ZrSiO4 (I41/amd)
functional: r²SCAN
enthalpy of formation: -3.44 eV per atom
experimental value: formation enthalpy = -2034 kJ/mol

In3VO4 (P63, hexagonal)
functional: r²SCAN+U
enthalpy of formation: -1.61 eV per atom

Y6FeSb2 (P-62m, hexagonal)
functional: r²SCAN
cell volume per atom: 27.6 Å3/atom
experimental value: volume = 26.85 Å³/atom (diffraction)

Mg2RhPdIn2 (P-4m2), (112) surface
functional: r²SCAN
surface energy γ: 1.08 J/m²

KCoMn2O6 (P-31m, trigonal), (0001) facet
functional: r²SCAN+U
surface energy γ: 0.44 J/m²

TiTa10Nb3C7 (P3m1)
functional: r²SCAN
enthalpy of formation: -0.66 eV per atom

KNa2Au2 (P42/mnm, tetragonal)
functional: r²SCAN
cell volume per atom: 25.8 Å3/atom

LaZrSbO6 (P312, trigonal)
functional: PBE0
static dielectric constant: 17.5